| Compound | Space group | Case | Theory | Remark | Result | lab value |
|---|---|---|---|---|---|---|
| Ca2Pt8P | P-6m2 | - | r²SCAN | - | mass density 13.99 g/cm3; formation energy ΔEcp relative to the most competing phases 53 meV per atom; cohesive energy (E_coh) 5.54 eV atom⁻¹; electronic DOS g(EF) 0.64 per eV per atom | - |
| KSi3As3 | Pbam | - | r²SCAN | - | mass density 3.23 g/cm3; formation energy ΔEcp relative to the most competing phases -53 meV per atom; cohesive energy (E_coh) 3.69 eV atom⁻¹ | - |
| Hg2SiS4 | I-42m | - | r²SCAN+rVV10 | - | mass density 5.47 g/cm3; formation energy ΔEcp relative to the most competing phases 12 meV per atom; cohesive energy (E_coh) 3.09 eV atom⁻¹ | - |
| Ti2GaAl | P4/mmm | (100) surface, slab: large | RPBE | - | Cl adsorption energy (RPBE) -1.541 eV | - |
| Ba-Zn-Ga compound Ba6Zn2Ga | I4/mmm | - | r²SCAN+rVV10 | the magnetic order is undecided | highest magnetic moment on any atom 0.09 Bohr magnetons; μ_0M_s 0.01 T; absolute DOS spin polarization at EF 1 %; magnetic energy difference ΔE = E_other − EFM (lowest-energy other order) 3 meV per magnetic atom | - |
| KMn2N2 (potassium manganese nitride) | I4/mmm | - | r²SCAN | the magnetic order is undecided | highest magnetic moment on any atom 3.04 Bohr magnetons; μ_0M_s 0.00 T; absolute DOS spin polarization at EF 0.00 %; magnetic energy difference ΔE = E_other − EFM (lowest-energy other order) -281 meV per magnetic atom | - |
| Ni4Pt5 | C2/m | (11-3) surface | r²SCAN+rVV10 | - | E_vac − EF 5.3 eV | - |
| body-centered cubic Mo | - | - | r²SCAN | - | volume 16 Å³/atom | volume 15.59 Å³/atom (diffraction) |
| KAgSe (potassium silver selenide) | P4/nmm | - | r²SCAN+rVV10 | - | mass density 4.93 g/cm3; formation energy ΔEcp relative to the most competing phases 8 meV per atom; cohesive energy (E_coh) 3.06 eV atom⁻¹ | density 4.84 g/cm³ (PbFCl type, X-ray density, X-ray diffraction) |
| Sr-Ni-Ga compound Sr2Ni9Ga | Cmmm | - | r²SCAN | - | lowest antisite pair formation energy 0.00 eV | - |
| Zr-Cu-In compound Zr4Cu2In5 | P2/m | (10-1) face | r²SCAN | - | molecular H2 adsorption energy (DFT, r2SCAN) -0.39 eV | - |
| LuY17Bi6O36 (lutetium yttrium bismuth oxide) | P1 | - | r²SCANh | - | calculated band gap Eg 3.8 eV | - |